## CuMnSb (space group #119), uniaxially strained by -1% along [001]
PET-OMat-S (machine-learned potential) results
volume: 18.9 A^3/atom

## KNiPS4 (space group P42/mnm), +1% biaxial strain in the (001) plane
PBEsol results
remark: doubtful
harmonic mean of the directional hole effective masses: 4.364 mₑ

## HfTa2Nb2C5 (space group #166), -3% (0001) biaxial strain
PBE results
volume: 11.0 A^3/atom

## Mg2GeSiN4 (space group Pc), +1.5% shear strain between [100] and [010]
r²SCAN results
electron effective mass m*: 0.31 mₑ

## MgSiN2 (space group R3m)
PBEsol results
static εr: 9.4
lab value: MgSiN2 (Pna21): static permittivity = 9.5 (powder)

## LaYAl2O6 (space group #155), -2% (10-10) biaxial strain
PBEsol results
remark: doubtful: the cells may differ in a second way, such as a distortion that only some of them made, so their differences needn't come from the stated change
calculated smallest valence-to-conduction band gap at the same k-point: 3.929 eV

## Ba3ZrTi2O9 (space group #99), +1.5% (001) biaxial strain
PBEsol results
(001) out-of-plane strain: -1.237 %

## La8N4S3Se3 (space group #6), -2.25% (001) biaxial strain
CHGNet 0.3.0 (machine-learned potential) results
volume: 25.3 A^3/atom